First-principles data

Formula	Symmetry	Functional	Equilibrium volume V$_0$ from ML force field relaxation only (no DFT relaxation) [Å3/atom]	E$_f$ (MLIP energy and geometry, not DFT-relaxed) [eV/atom]	ΔE$_{MLIP}$ vs. competing phases (MLIP-relaxed, not DFT-relaxed) [meV/atom]	experimental value
BaTi$_2$O$_4$	Fd-3m	a learned potential, on a structure that the potential relaxed and DFT didn't	14.01	-2.957	289	-
VPd5Te	P4/mmm	a learned potential, on a structure that the potential relaxed and DFT didn't	16.43	-0.272	70	-
AlB3C5	R3m	a learned potential, on a structure that the potential relaxed and DFT didn't	10.22	0.003	119	-
Ca$_3$PdSn	Pm-3m	a learned potential, on a structure that the potential relaxed and DFT didn't	31.66	-0.397	294	-
NaBaCo2O6	P4/mmm	a learned potential, on a structure that the potential relaxed and DFT didn't	11.15	-1.376	298	-
AuSbTe$_3$	Pnma	a learned potential, on a structure that the potential relaxed and DFT didn't	31.43	-0.020	61	-
NbCo2	I4/mmm	a learned potential, on a structure that the potential relaxed and DFT didn't	13.14	0.003	142	NbCo2 (Fd-3m): volume 12.95 Å³/atom (diffraction), formation enthalpy -13.7 kcal/mol (298 K)
Ca2CO4	Pnma	a learned potential, on a structure that the potential relaxed and DFT didn't	13.30	-2.661	92	volume 9.22 Å³/atom (diffraction)
Pd$_2$SiS$_4$	P4/nmm	a learned potential, on a structure that the potential relaxed and DFT didn't	19.95	-0.526	68	-
SrNi$_2$O$_4$	P-1	a learned potential, on a structure that the potential relaxed and DFT didn't	11.82	-1.693	51	-
NaMgHgSbTe	P3m1	a learned potential, on a structure that the potential relaxed and DFT didn't	29.73	-0.617	23	-
TaNbMoAu	P4/nmm	a learned potential, on a structure that the potential relaxed and DFT didn't	16.90	-0.106	79	-